Computed values

When magnesium cadmium telluride (MgCdTe2) in R3m, rhombohedral (under -2% of biaxial strain in the (0001) plane ({111} on the underlying cubic axes)) is calculated with GGA-PBEsol, the calculated widest gap in the density of states around EF is 1.294 eV and the calculated electronic gap between occupied and empty levels is 1.294 eV.

We ran GGA-PBEsol on the TiGeSb (100) surface in P4/nmm, tetragonal (5.5 Å film) and found that its average nearest-neighbour interatomic distance is 2.715 Å, its separation of the film's two opposite outermost atomic planes is 3.777 Å and its minimum atomic pair distance r_min is 2.632 Å.

We ran PBE+D3(BJ) on a nanosheet of In2SeS in R3m, rhombohedral (2 layers) and found that its calculated band gap Eg is 1.16 eV.

When a nanosheet of Hf2SSe2Te is calculated with GGA-PBEsol, the work function is 4.91 eV.

We ran GGA-PBEsol on AgCd in P-6m2 and found that its cell volume per atom is 18.3 A^3/atom. In experiments on AgCd (Pm-3m), the volume is 18.46 Å³/atom (diffraction).

When a (11-20) slab of indium gallium aluminum arsenide (InGaAlAs3) in P3m1, trigonal (8.2 Å film) is calculated with DFT-LDA (remark: doubtful: it includes the strain energy of another functional's geometry), the surface energy per unit area is 0.75 J/m^2.

When an In atom occupying an Al lattice site (next to 9 Al and 5 Ru) in Ru-Al compound Ru2Al3 in I4/mmm, tetragonal (1 in 27) is calculated with GGA-PBEsol, the substitution energy E_sub is 1.82 eV.

We ran GGA-PBEsol on Na2TaNbO6 in R3 and found that its bulk elastic modulus is 128 GPa.